Simulation summary

Ag2 La2 O5 in C2/m, Hg replacing Ag (Hg(Ag)), 1 in 8 | HSE (remark: doubtful: it includes the strain energy of another functional's geometry) | substitution energy -0.42 eV
Mg3 Pd2 Pt1 Zn3 in P-62m, neutral O at an interstitial site (O(i)), 27-atom cell | HSE | DOS within ~0.4 eV of E_F 0.252 states/eV per atom
Co1 Cr1 Fe1 O4 in Imma, Ni replacing Fe (Ni(Fe)), 1 in 4 | HSE (remark: not the ground state) | highest spin moment of any atom 4.044 Bohr magnetons
Co1 Ir1 Zn6 in Pmm2, Ga replacing Zn (Ga(Zn)) (site 1 of 4), 1 in 24 | r²SCAN+rVV10+SOC | DOS within ~0.4 eV of E_F 0.415 states/eV per atom
AlB2-type HfB2 in P6/mmm, (11-20) surface, 10.9 Å film | DFT-LDA | work function 4.68 eV; vs lab value: HfB2 (P6/mmm): work function = 3.83 eV
As6 Ba1 Sr8 in R-3, neutral Sr vacancy (V(Sr)) (12-fold site), 30-atom cell, from the pure elements | r²SCAN (remark: doubtful: it includes the strain energy of another functional's geometry) | formation energy E_f 2.96 eV
Pb3 Se2 Sn1 Te2 in R3m, neutral antisite Sn on the Se sublattice (Sn(Se)) (next to 6 Pb), 32-atom cell, from the pure elements | PET-MAD-S 1.6 (machine-learned potential) | formation energy E_f 2.30 eV
Sr2Au2Sb in Immm, Bi substituting for Sb, 16.7% Bi | r²SCAN | DOS within ~0.4 eV of E_F 0.417 states/eV per atom
Mo3 Nb2 W2 in C2/m, (001) surface plane, 14.1 Å film | HSE | computed band gap E_g 0.00 eV
sulfur(VI) oxide in P21/c, Br replacing O (Br(O)) (site 1 of 3), 1 in 24 | rVV10 | substitution energy 2.15 eV
Co2 Mn3 Te6 in R-3 | PET-OMat-S (machine-learned potential) | bulk modulus 41 GPa
Co1 La1 O6 Po1 in P312, neutral He at an interstitial site (He(i)), 27-atom cell, from the pure elements | r²SCAN | formation energy E_f 0.65 eV
Ga1 N1 Zr3 in Cmcm | MACE-MPA-0 (machine-learned potential) | Hill shear modulus 76.26 GPa | Hill-averaged Young's modulus 195.0 GPa | ν (Hill average) 0.278 | v_L (polycrystal) 5.964 km s⁻¹ | polycrystalline transverse sound velocity 3.305 km s⁻¹ | θ_D from elastic constants 426.3 K
Ag2 Ga2 Se3 Te1 in Fmm2 | HSE (remark: doubtful: it includes the strain energy of another functional's geometry) | energy relative to the composition-weighted average of AgGaTe2 and AgGaSe2 in their P-4m2 forms 8.734 meV per atom
BaCaCoN2 in C2/m | GGA-PBEsol | bulk modulus 60 GPa
Ga4 La2 Pt1 Zn3 in P-4m2 | optPBE-vdW | DOS within ~0.4 eV of E_F 0.470 states/eV per atom
UCuAs2 in P4/nmm | r²SCAN | net magnetization 0.58 μB per atom; vs lab value: net moment = 0.318 μB/atom (by magnetic measurements, on a single crystal)
Br1 La5 Sb3 in P63/mcm | HSE | DOS within ~0.4 eV of E_F 0.576 states/eV per atom
MgCuO2 in Cmme, Li substituting for Cu, 1 in 8 | r²SCAN | lattice constant a 5.989 Å | lattice parameter b 8.248 Å | length of lattice vector c 3.000 Å | avg. dopant–NN distance (4 neighbors) 2.086 Å | volume change per atom -1.173 %
Al1 Bi1 Cd2 O6 in R3 | r²SCAN0 | computed ε(lowest unoccupied) − ε(highest occupied) 3.181 eV
Hf1 Ru4 Zr5 in P4/mmm | PET-OMAD-S (machine-learned potential) | Hill shear modulus 64.89 GPa | Hill-averaged Young's modulus 170.0 GPa | elastic tensor component C11 282.3 GPa | elastic tensor component C12 91.04 GPa | elastic tensor component C13 94.05 GPa | elastic tensor component C33 224.3 GPa
diindium sulfide in R-3m, neutral In vacancy (V(In)) (3-fold site), 24-atom cell, In-rich | DFT-LDA (remark: doubtful: it includes the strain energy of another functional's geometry) | formation energy E_f 0.40 eV
copper(I) tetracyanoborate in P-43m, Sc replacing Cu (Sc(Cu)), 1 in 4 | HSE | computed max. energy gap near E_F 3.192 eV | computed ε(lowest unoccupied) − ε(highest occupied) 0.924 eV | cell spin magnetic moment 2 Bohr magnetons | highest spin moment of any atom 0.616 Bohr magnetons
Co1 Ru4 Ta2 Ti3 in P4mm, neutral antisite Ti on the Ta sublattice (Ti(Ta)) (site 1 of 2), 40-atom cell, from the pure elements | r²SCAN | formation energy E_f -1.04 eV